With DFT (r2SCAN), we obtain for hcp Mg (P63/mmc) a volume per atom of 22.6 A^3/atom. Experimentally, it has a volume of 23.79 Å³/atom (diffraction).
With PBE+rVV10L, we obtain for rock-salt CaTe (Fm-3m) a volume per atom of 32.1 A^3/atom. When CaTe (Fm-3m) is measured, the volume is 31.93 Å³/atom (diffraction).
Calculations on Al2ScN3 (I-4m2) with DFT-PBE yield a volume per atom of 11.9 A^3/atom.
With DFT-PBE, we obtain for L12 Pt3Pd a volume per atom of 15.6 A^3/atom.
With DFT-PBE, we obtain for In3NAs2 (I-4m2) a volume per atom of 24.3 A^3/atom.
Calculations on ZnNaN (F-43m) with DFT (r2SCAN) yield a volume per atom of 12.2 A^3/atom.
With PBE+rVV10L, we obtain for niobium carbide (P-6m2) a volume per atom of 11.6 A^3/atom. Measurements on NbC (Fm-3m) find a volume of 11.16 Å³/atom (diffraction).
With DFT-PBEsol, we obtain for zinc blende silicon carbide (uniaxial strain ∥ [110]: +2.4%) a volume per atom of 10.6 A^3/atom. In the lab, unstrained SiC (F-43m) shows a volume of 10.35 Å³/atom (diffraction).
With GFN1-xTB (tight binding), we obtain for wurtzite InAs (P63mc) a volume per atom of 28.1 A^3/atom. When InAs (F-43m) is measured, the volume is 27.79 Å³/atom (diffraction).
With DFT-PBEsol, we obtain for AuScGe (P63mc) a volume per atom of 18.2 A^3/atom. When it is measured, the volume is 18.34 Å³/atom (diffraction).
With DFT-PBEsol, we obtain for Al (Fm-3m) (at 9 GPa) a volume per atom of 14.8 A^3/atom. As measured, Al (Fm-3m) at ambient pressure has a volume of 16.60 Å³/atom (diffraction).
With DFT (r2SCAN), we obtain for WTa2N3 (P-6) a volume per atom of 11.2 A^3/atom.
With r2SCAN+D3(BJ), we obtain for 2H-tin disulfide ((0001)-plane biaxial strain: -1.5%) a volume per atom of 22.4 A^3/atom.
Calculations on beta-tin ((001)-plane biaxial strain: +1%) with GFN1-xTB (tight binding) yield a volume per atom of 22.6 A^3/atom. As measured, unstrained Sn (I41/amd) has a volume of 27.05 Å³/atom (diffraction).
Calculations on half-Heusler PtScSb with DFT (r2SCAN) yield a volume per atom of 21.4 A^3/atom.
With DFT-PBEsol, we obtain for rock-salt NaBr (Fm-3m) (+2% biaxial strain in the (111) plane) a volume per atom of 26.4 A^3/atom. Measurements on unstrained NaBr (Fm-3m) find a volume of 26.64 Å³/atom (diffraction).
Calculations on Ruddlesden-Popper barium orthostannate with rigid-ion Morse (force field) yield a volume per atom of 16.4 A^3/atom. As measured, Ba2SnO4 (I4/mmm) has a volume of 16.17 Å³/atom (diffraction).
With PET-OMat-S (machine-learned potential), we obtain for cristobalite-type BPO4 (I-4) a volume per atom of 11.0 A^3/atom. Experiment gives BPO4 (I-4) a volume of 10.38 Å³/atom (diffraction).
With rigid-ion Morse (force field), we obtain for spinel magnesium orthosilicate a volume per atom of 9.7 A^3/atom. As measured, it has a volume of 9.36 Å³/atom (diffraction).
With DFT-PBEsol, we obtain for Rh (Fm-3m) a volume per atom of 13.5 A^3/atom. In the lab, it shows a volume of 13.75 Å³/atom (diffraction).
Calculations on calcite calcium carbonate (R-3c) with DFT (LDA) yield a volume per atom of 11.6 A^3/atom. Measurements on CaCO3 (R-3c) find a volume of 12.27 Å³/atom (diffraction).
With PBE+D4, we obtain for wurtzite indium nitride ((0001)-plane biaxial strain: -1.5%) a volume per atom of 15.6 A^3/atom. Experimentally, unstrained InN (P63mc) has a volume of 15.39 Å³/atom (diffraction).
With DFT-PBEsol, we obtain for inverse perovskite InSc3N a volume per atom of 17.2 A^3/atom. Experiment gives it a volume of 17.60 Å³/atom (diffraction).
With PET-OMAD-S (machine-learned potential), we obtain for ordered HfNiSn0.25Ge0.75 (P-43m) a volume per atom of 16.8 A^3/atom.
Calculations on CsCl-type nickel monoaluminide with DFT (LDA) yield a volume per atom of 11.4 A^3/atom. In experiments on it, the volume is 11.96 Å³/atom (diffraction).
Calculations on AlTi3Ge (Pm-3m) with DFT-PBE yield a volume per atom of 20.4 A^3/atom.
With GFN1-xTB (tight binding), we obtain for rock salt titanium carbide (Fm-3m) ((001)-plane biaxial strain: +2.4%) a volume per atom of 10.1 A^3/atom. In the lab, unstrained TiC (Fm-3m) shows a volume of 10.13 Å³/atom (diffraction).
Calculations on rock salt sodium chloride (Fm-3m) with DFT-PBE yield a volume per atom of 23.1 A^3/atom. Experimentally, it has a volume of 22.43 Å³/atom (298 K, diffraction).
With DFT (LDA), we obtain for TaC2 (P6/mmm) a volume per atom of 8.8 A^3/atom.
Calculations on L12 Pt3Sc with DFT (LDA) yield a volume per atom of 15.2 A^3/atom. Experiment gives it a volume of 15.45 Å³/atom (diffraction).
Calculations on w-aluminum nitride (pressure: 10 GPa) with PET-OMAD-S (machine-learned potential) yield a volume per atom of 10.0 A^3/atom. In experiments on AlN (P63mc) at ambient pressure, the volume is 10.43 Å³/atom (diffraction).
With DFT (r2SCAN), we obtain for ordered Si0.5Ge0.5 (P-3m1) (uniaxial strain ∥ [0001]: +3.6%) a volume per atom of 21.9 A^3/atom.